Task: estimate the r2SCAN result for MoAg4 (space group I4/m, no. 87).
Answer: net magnetic moment μ 0.6 μ_B/atom

Task: estimate the HSE06 result for RuAgF6 (space group R-3) (+2.4% uniaxial strain along [0001], other dimensions held).
Answer: net magnetic moment μ 0.4 μ_B/atom

Task: estimate the r²SCAN+rVV10 result for MoMnSe4 (space group C2/m, no. 12) (lattice parameters set to CrMnSe4 values).
Answer: net magnetic moment μ 0.8 μ_B/atom

Task: estimate the r2SCAN result for Sc4ZrFe5 (space group P4/mmm, no. 123) (at 6 GPa) (remark: doubtful: the run may have ended in a false, metastable or unconverged electronic or spin state).
Answer: net magnetic moment μ 0.4 μ_B/atom

Q: What does PBEsol+SOC give for Co4Ni3Pd (space group P-6m2, no. 187)?
A: The net magnetic moment μ is 1.1 μ_B/atom.

Task: estimate the MN12-SX result for UAsSe (space group P4/nmm, no. 129).
Answer: net magnetic moment μ 0.9 μ_B/atom
In experiments on it, the saturation moment per atom is 0.43 μB (4.2 K, spontaneous moment from easy-axis magnetisation).

Task: estimate the WC result for Co2In3 (space group P-3m1, no. 164).
Answer: net magnetic moment μ 0.1 μ_B/atom

Task: estimate the HSE06 result for C14H14NiO16 (space group P-1, no. 2).
Answer: net magnetic moment μ 0.0 μ_B/atom

Task: estimate the r2SCAN result for KPrS2 (space group R-3m, no. 166) ((0001) in-plane biaxial strain of +1.6%).
Answer: net magnetic moment μ 0.5 μ_B/atom

Q: What does vdW-DF2 give for RbCrSe2O8 (space group P-3, no. 147)?
A: The net magnetic moment μ is 0.2 μ_B/atom.

Q: What does PBEsol+SOC give for FeNiPt6 (space group I4/mmm)?
A: The net magnetic moment μ is 0.7 μ_B/atom.

Task: estimate the SCAN+rVV10 result for FeCu3 (space group Cmcm, no. 63).
Answer: net magnetic moment μ 0.0 μ_B/atom

Task: estimate the r2SCAN result for Zn7CuO8 (space group P4/mmm, no. 123) ((110) in-plane biaxial strain of -2%).
Answer: net magnetic moment μ 0.1 μ_B/atom

Q: What does rVV10 give for ZrVS3Se (space group Pm) (-0.75% uniaxial strain along [010])?
A: The net magnetic moment μ is 0.2 μ_B/atom.

Q: What does AM05 give for CaMnSb2 (space group P4/nmm, no. 129) ((001) in-plane biaxial strain of -1.5%)?
A: The net magnetic moment μ is 0.0 μ_B/atom.

Q: What does LDA give for FePt3Ni2 (space group Cmmm)?
A: The net magnetic moment μ is 0.9 μ_B/atom.

Task: estimate the r²SCAN+rVV10 result for Co3GeTe4 (space group I-42m).
Answer: net magnetic moment μ 0.9 μ_B/atom

Task: estimate the PBEsol+SOC result for Ba2LaRuO6 (space group P-1).
Answer: net magnetic moment μ 0.3 μ_B/atom

Q: What does optB88-vdW give for K2BaIrO4 (space group I-4m2, no. 119)?
A: The net magnetic moment μ is 0.0 μ_B/atom.

Q: What does HSE06 give for NiAg (space group Pmma, no. 51) (ferromagnetic configuration)?
A: The net magnetic moment μ is 0.5 μ_B/atom.

Task: estimate the PBEsol result for CrAu5 (space group Pm, no. 6).
Answer: net magnetic moment μ 0.0 μ_B/atom

Q: What does PBEsol give for Mn2NiIn3 (space group P4/mmm, no. 123)?
A: The net magnetic moment μ is 1.0 μ_B/atom.

Task: estimate the PBEsol result for Mn3P (space group Cmcm) (remark: not the ground state).
Answer: net magnetic moment μ 0.3 μ_B/atom

Task: estimate the LDA result for CoNiCu (space group I4mm).
Answer: net magnetic moment μ 0.7 μ_B/atom

Task: estimate the r2SCAN result for DyPtSb (space group I-4m2, no. 119) (at 6 GPa).
Answer: net magnetic moment μ 0.0 μ_B/atom

Task: estimate the AM05 result for Ba2OsP2 (space group I4/mmm, no. 139).
Answer: net magnetic moment μ 0.0 μ_B/atom

Q: What does r2SCAN give for BaCrSe3 (space group Pm-3m, no. 221) (remark: not the ground state)?
A: The net magnetic moment μ is 0.6 μ_B/atom.

Task: estimate the PBEsol result for FePtPd2 (space group P3m1, no. 156) (tetrahedral spin order).
Answer: net magnetic moment μ 0.0 μ_B/atom

Q: What does PBEsol give for B2 NiMn (space group Pm-3m) (+1% biaxial strain in the (001) plane, other dimensions held)?
A: The net magnetic moment μ is 2.2 μ_B/atom.

Q: What does HSE06 give for Co3NiAl2 (space group Cm) (-1.6% biaxial strain in the (100) plane)?
A: The net magnetic moment μ is 1.0 μ_B/atom.

Task: estimate the rMS-RPBEl result for RhCo2Ni (space group Pmm2, no. 25) ((001) in-plane biaxial strain of +1.5%).
Answer: net magnetic moment μ 1.3 μ_B/atom

Q: What does LDA+U give for CsRbMnF5 (space group Pmmm, no. 47)?
A: The net magnetic moment μ is 0.5 μ_B/atom.